C8H5BrO4 (P-1): theory against experiment

### Volume
| source | value | notes |
|---|---|---|
| r2SCAN+rVV10 | 10.56 Å³/atom | calculated |
| lab | 11.15 Å³/atom | 150 K, diffraction |